Computed values

Crystal & Symmetry & Case & measured & Theory & Remark & Result \\
\hline
CrMoN$_2$ (chromium molybdenum nitride) & P4/mmm, tetragonal & - & - & GGA-PBEsol & - & volume per atom 9 Å³ per atom \\
ordered In$_{0.375}$Ga$_{0.25}$Al$_{0.375}$N & P3m1, trigonal & -1.2% uniaxial strain along [11-20] & - & GGA-PBE & - & mean transverse normal strain 0.302 % \\
LaSc$_2$RuO$_6$ (lanthanum scandium ruthenium oxide) & R3, rhombohedral & +6.75% shear strain between [0001] and [1-100] & - & GGA-PBEsol & - & largest single-site spin moment (m$_{max}$) 0.580 μ_B; total energy per atom referenced to zero strain 7.824 meV/atom; shear stress τ 3.045 GPa \\
As$_3$BiGa$_4$ & Pmm2, orthorhombic & -1.5% biaxial strain in the (001) plane & - & r²SCAN & - & volume per atom 24 Å³ per atom \\
Ti2WVO8 & Cmmm & - & - & WC & not the ground state & density of states N(E) averaged over approximately E$_F$ ± 0.4 eV 0.480 states/eV per atom; spin polarization ratio near the Fermi energy 44.02 %; largest single-site spin moment (m$_{max}$) 1.770 μ_B \\
ordered Sn$_{0.5}$Si$_{0.5}$O$_2$ & P2$_1$, monoclinic & on the lattice of GeSiO4 & - & optB86b-vdW & - & electron band mass 0.51 m_0 \\
MoCrS$_6$ (molybdenum chromium sulfide) & Fm$\bar{3}$m, cubic & - & - & PET-OMat-S (machine-learned potential) & without LO-TO splitting & top zone-centre optical mode 457 cm-1 \\
intermetallic MnFePtNi & Pmmm, orthorhombic & +2.25% shear strain between [100] and [010] & - & SevenNet-l3i5 (machine-learned potential) & - & total energy per atom referenced to zero strain 1.186 meV/atom; shear stress τ 1.339 GPa \\
ClI$_2$PbTl & P4/mmm, tetragonal & at 3 GPa & - & RPBE & - & volume per atom 42 Å³ per atom \\
ordered Si$_{0.5}$Ge$_{0.5}$ & P6$_3$/mmc, hexagonal & - & - & GFN1-xTB (tight binding) & - & volume per atom 19 Å³ per atom \\
BaAl$_2$ZrSe$_6$ (barium aluminum zirconium selenide) & I$\bar{4}$2m, tetragonal & - & - & LDA & doubtful: it includes the strain energy of another functional's geometry & E$_{form}$ -1.0 eV/atom \\
wurtzite GaP & - & - & GaP (F-43m): volume = 20.24 Å³/atom (diffraction) & PBE+D3 & - & volume per atom 21 Å³ per atom \\
Sc$_2$Se$_2$Te & - & isolated sheet & - & PBE+SOC & - & hole conductivity effective mass (directional harmonic mean) 0.160 m_0 \\
MoO$_4$Te & Cmmm, orthorhombic & - & - & PET-OMat-S (machine-learned potential) & - & volume per atom 13 Å³ per atom \\
Al$_3$AsP$_2$ & Cm, monoclinic & - & - & PET-MAD-S 1.6 (machine-learned potential) & - & Hill-averaged shear modulus G$_H$ 44.73 GPa; Young's modulus E in the Hill approximation 112.0 GPa; maximum zone-centre phonon frequency ω$_{max}$ of the modelled cell 428.6 cm-1; energy per atom referenced to the Imm2 atomic arrangement 1.739 meV/atom \\
tetragonal CaTiO3 & I4/mcm & -1.2% biaxial strain in the (001) plane & - & r²SCAN & - & total energy per atom referenced to zero strain 3.736 meV/atom; avg. in-plane stress (+ = tension) -4.157 GPa \\